GGA-PBE run on MgMnGe (P4/nmm), -2.25% uniaxial strain along [001], other dimensions held finished: density of states N(E) averaged over approximately EF ± 0.2 eV = 0.577 states/eV per atom, spin polarization near the Fermi level = -26.75 %, maximum site-projected spin moment = 2.153 Bohr magnetons, E(ε) − E(0) = 4.660 meV per atom, uniaxial normal stress (compression negative) = -3.994 GPa; vs measured: unstrained MgMnGe (P4/nmm): ordered moment 3.3 μB (for Mn, give or take 0.1, if the moments lie in the basal plane, at 2 K, by neutron diffraction)
GGA-PBEsol run on perovskite-type RbNbO3 (Amm2), +2% biaxial strain in the (001) plane, other dimensions held finished: theoretical direct gap Eg,dir = 2.975 eV
GGA-PBE run on InGaTe2 (I222), -2% biaxial strain in the (010) plane finished: E(ε) − E(0) = 3.608 meV per atom, half-trace of the in-plane stress tensor (compression negative) = -0.926 GPa
HSE run on In2AsSb (Pmn2_1) (remark: doubtful: it includes the strain energy of another functional's geometry) finished: configurational energy (P3m1 ordering taken as zero) = -4.216 meV per atom
PET-OMat-S (machine-learned potential) run on Tb2BiO2 (I4/mmm), +3% biaxial strain in the (100) plane finished: E(ε) − E(0) = 13.41 meV per atom, half-trace of the in-plane stress tensor (compression negative) = 3.340 GPa
GGA-PBE run on CdZn5S6 (P3m1), +3% biaxial strain in the (0001) plane finished: unit cell dimension a = 4.014 Å, c-axis lattice parameter = 18.91 Å, ρ_calc = 3.975 g/cc, mean nearest-neighbour (NN) spacing = 2.379 Å, minimum distance from Cd to its nearest neighbors = 2.522 Å, longest Cd bond length in the first coordination shell = 2.561 Å
r²SCAN run on MgNi2Al2O7 (C2/c) finished: total magnetic moment per atom = 0.0 μB/atom
PET-OMAD-S (machine-learned potential) run on CdZn3S2Se2 (P3m1) finished: Hill shear modulus = 25.98 GPa, Young's modulus (Voigt–Reuss–Hill average) = 68.62 GPa, elastic constant C11 = 96.30 GPa, elastic constant C12 = 48.35 GPa, elastic constant C13 = 40.54 GPa, elastic constant C33 = 124.1 GPa
SevenNet-l3i5+D3(BJ) (machine-learned potential) run on Mg4Al6O12S (I-43m), on the lattice of Cd4Al6O12S finished: B0 = 69 GPa
PET-OMat-S (machine-learned potential) run on SnSi7Ge8 (P-4m2) finished: mean atomic volume = 23 Å³/atom
GGA-PBEsol run on In2SeS, freestanding sheet, +1% biaxial strain in its plane (remark: doubtful) finished: electron affinity χ = 4.9 eV
GGA-PBE run on VPt2Si2Ge (Fmmm) finished: maximum site-projected spin moment = 2.160 Bohr magnetons